zirconium titanate (space group I-4m2, #119) | rigid-ion Morse (force field) | volume 12.9 Å³ per atom
MgAu2Ga (space group P6_3/mmc, #194), +0.5% biaxial strain parallel to (11-20) | WC | volume 18.2 Å³ per atom [expt.: unstrained MgAu2Ga (P63/mmc): volume = 17.91 Å³/atom (297 K, diffraction)]
Sr2ZrPt3Sb4 (space group P-4m2), -2.4% biaxial strain in the (001) plane | GGA-PBEsol | volume 23.4 Å³ per atom
SnSi4CGe4 (space group I-4m2) | r²SCAN | volume 20.0 Å³ per atom
Hg4ZnSeTe4 (space group R3m), -0.5% uniaxial strain along [0001] | Stillinger-Weber (force field) | volume 31.3 Å³ per atom
HfTi2PdNi3P4 (space group Pm), at 6 GPa | r²SCAN | volume 13.7 Å³ per atom
W2Si3Ge (space group Amm2, #38), -1.2% uniaxial strain parallel to [100] | PET-OMAD-S (machine-learned potential) | volume 13.6 Å³ per atom
MgZn2Bi2 (space group P-3m1, #164) | WC | volume 24.9 Å³ per atom
Sr3ScPt4 (space group P4/mmm, #123) | GGA-PBEsol | volume 21.9 Å³ per atom
CrPt5 (space group P4/mmm), +0.5% biaxial strain in the (001) plane | GGA-PBEsol | volume 14.4 Å³ per atom
Lu (space group P63/mmc), -1.5% uniaxial strain along [11-20] | SevenNet-l3i5 (machine-learned potential) | volume 29.4 Å³ per atom [expt.: unstrained Lu (P63/mmc): volume = 29.50 Å³/atom (diffraction)]
ZrNi2Ge (space group P63/mmc), +0.8% biaxial strain in the (0001) plane | r²SCAN | volume 14.4 Å³ per atom